Calculated properties

crystal & space group & theory & result & experiment \\
\hline
tetragonal F$_2$Hg & #136 & DFT (r2SCAN) & volume 16.7 Å³ per atom & F2Hg (Fm-3m): volume 14.17 Å³/atom (diffraction) \\
trigonal AsGeH & #156 & r2SCAN+rVV10 with independent particles and HSE06's gap, at long wavelengths & long-wave birefringence by independent particles 0.568; long-wave refractive index by independent particles 2.73 & - \\
orthorhombic AgGaIn & #69 & DFT (r2SCAN) & calculated band gap 0.00 eV & - \\
GeOF2 & Pna21 & hybrid DFT (HSE06) & volume 17.5 Å³ per atom & - \\